Calculated properties

## cubic ZrNiSn in F-43m, on the lattice of ZrPtSn
MACE-MPA-0+D3(BJ) (machine-learned potential) results
longitudinal speed of sound in a polycrystal: 4.540 km/s
transverse speed of sound in a polycrystal: 2.808 km/s
elastic Debye temperature: 332.5 K
expt.: unstrained ZrNiSn (F-43m): Debye temperature 398 K (from elastic constants, speeds of sound)

## orthorhombic ordered In<sub>0.5</sub>Al<sub>0.5</sub>P<sub>0.75</sub>Sb<sub>0.25</sub> in Amm2, Ima2 order
PET-MAD-S 1.6+D3(BJ) (machine-learned potential) results
longitudinal speed of sound in a polycrystal: 5.093 km/s
transverse speed of sound in a polycrystal: 2.757 km/s
elastic Debye temperature: 314.4 K

## cubic CsHgBr<sub>3</sub> in Pm-3m
PBEsol results
longitudinal speed of sound in a polycrystal: 2.753 km/s
transverse speed of sound in a polycrystal: 1.349 km/s
elastic Debye temperature: 139.0 K

## cubic RuTe<sub>2</sub> in Pa-3
PBEsol results
remark: doubtful
longitudinal speed of sound in a polycrystal: 5.204 km/s
transverse speed of sound in a polycrystal: 3.079 km/s
elastic Debye temperature: 360.9 K

## tetragonal BAlSb<sub>2</sub> in P-4m2
PBE results
remark: doubtful: the k-mesh, or the interpolation on it, may be too coarse
longitudinal speed of sound in a polycrystal: 4.830 km/s
transverse speed of sound in a polycrystal: 2.715 km/s
elastic Debye temperature: 312.4 K

## B2 RhAl in Pm-3m
PBE results
longitudinal speed of sound in a polycrystal: 6.305 km/s
transverse speed of sound in a polycrystal: 3.380 km/s
elastic Debye temperature: 471.8 K

## cubic PbGeO<sub>3</sub> in Pm-3m
LDA results
longitudinal speed of sound in a polycrystal: 6.056 km/s
transverse speed of sound in a polycrystal: 3.528 km/s
elastic Debye temperature: 523.2 K

## KBr in Pm-3m
PET-MAD-S 1.6 (machine-learned potential) results
longitudinal speed of sound in a polycrystal: 2.826 km/s
transverse speed of sound in a polycrystal: 1.465 km/s
elastic Debye temperature: 154.3 K
expt.: KBr (Fm-3m): longitudinal speed of sound 3.075 km/s (isotropic speed), transverse speed of sound 1.695 km/s (isotropic speed); KBr (NaCl type, Fm-3m): Debye temperature 170 K (from elastic constants)

## cubic K<sub>2</sub>ReBr<sub>6</sub> in Fm-3m, on the lattice of K2ReCl6
PET-OMat-S (machine-learned potential) results
longitudinal speed of sound in a polycrystal: 3.098 km/s
transverse speed of sound in a polycrystal: 1.510 km/s
elastic Debye temperature: 165.8 K

## B1 LaP
PBEsol results
longitudinal speed of sound in a polycrystal: 5.217 km/s
transverse speed of sound in a polycrystal: 3.015 km/s
elastic Debye temperature: 331.9 K

## cubic YPd<sub>3</sub> in Pm-3m, on the lattice of YAl3
PET-OMat-S (machine-learned potential) results
longitudinal speed of sound in a polycrystal: 3.711 km/s
transverse speed of sound in a polycrystal: 1.971 km/s
elastic Debye temperature: 244.1 K
expt.: unstrained YPd3 (Pm-3m): Debye temperature 312 K (polycrystal, calorimetric, low-temperature specific heat)

## antiperovskite La<sub>3</sub>AlN
PET-MAD-S 1.6 (machine-learned potential) results
longitudinal speed of sound in a polycrystal: 4.602 km/s
transverse speed of sound in a polycrystal: 2.744 km/s
elastic Debye temperature: 305.0 K

## NiNaF3 in Pm-3m
PBE+U results
remark: doubtful
longitudinal speed of sound in a polycrystal: 6.176 km/s
transverse speed of sound in a polycrystal: 3.460 km/s
elastic Debye temperature: 498.1 K

## orthorhombic ordered AlAs<sub>0.5</sub>Sb<sub>0.5</sub> in Pmn2<sub>1</sub>
PBEsol results
longitudinal speed of sound in a polycrystal: 5.145 km/s
transverse speed of sound in a polycrystal: 2.885 km/s
elastic Debye temperature: 322.9 K

## L12 NiPt<sub>3</sub>
EAM (force field) results
longitudinal speed of sound in a polycrystal: 4.348 km/s
transverse speed of sound in a polycrystal: 1.963 km/s
elastic Debye temperature: 274.2 K

## Sb2Hf2O7 in Fd-3m
SevenNet-0 (machine-learned potential) results
longitudinal speed of sound in a polycrystal: 5.657 km/s
transverse speed of sound in a polycrystal: 2.966 km/s
elastic Debye temperature: 413.7 K

## rock-salt RbH in Fm-3m
PET-OMAD-S (machine-learned potential) results
longitudinal speed of sound in a polycrystal: 3.155 km/s
transverse speed of sound in a polycrystal: 1.815 km/s
elastic Debye temperature: 202.2 K

## cubic Pt<sub>3</sub>Au in Pm-3m
EAM (force field) results
longitudinal speed of sound in a polycrystal: 3.861 km/s
transverse speed of sound in a polycrystal: 1.476 km/s
elastic Debye temperature: 199.9 K

## half-Heusler ScPdSb
PET-OMat-S (machine-learned potential) results
longitudinal speed of sound in a polycrystal: 4.898 km/s
transverse speed of sound in a polycrystal: 2.657 km/s
elastic Debye temperature: 316.8 K

## zinc-blende HgSe in F-43m
PBEsol results
longitudinal speed of sound in a polycrystal: 2.965 km/s
transverse speed of sound in a polycrystal: 1.341 km/s
elastic Debye temperature: 146.6 K
expt.: Debye temperature 151 K (from elastic constants, 10 MHz pulse-echo elastic constants)

## cubic HfNb<sub>2</sub> in Fd-3m
SevenNet-l3i5 (machine-learned potential) results
longitudinal speed of sound in a polycrystal: 3.796 km/s
transverse speed of sound in a polycrystal: 0.723 km/s
elastic Debye temperature: 90.87 K

## tetragonal CrTaC<sub>2</sub> in P4/mmm
PBEsol results
longitudinal speed of sound in a polycrystal: 7.100 km/s
transverse speed of sound in a polycrystal: 4.225 km/s
elastic Debye temperature: 646.6 K

## LuGa3 in Pm-3m
MACE-MPA-0 (machine-learned potential) results
longitudinal speed of sound in a polycrystal: 3.901 km/s
transverse speed of sound in a polycrystal: 2.269 km/s
elastic Debye temperature: 282.7 K
expt.: Debye temperature 232 K (cubic AuCu3-type, single crystal, calorimetric, specific heat)

## BaLaZr2O6 in Fm-3m
SevenNet-0 (machine-learned potential) results
longitudinal speed of sound in a polycrystal: 6.094 km/s
transverse speed of sound in a polycrystal: 3.145 km/s
elastic Debye temperature: 424.4 K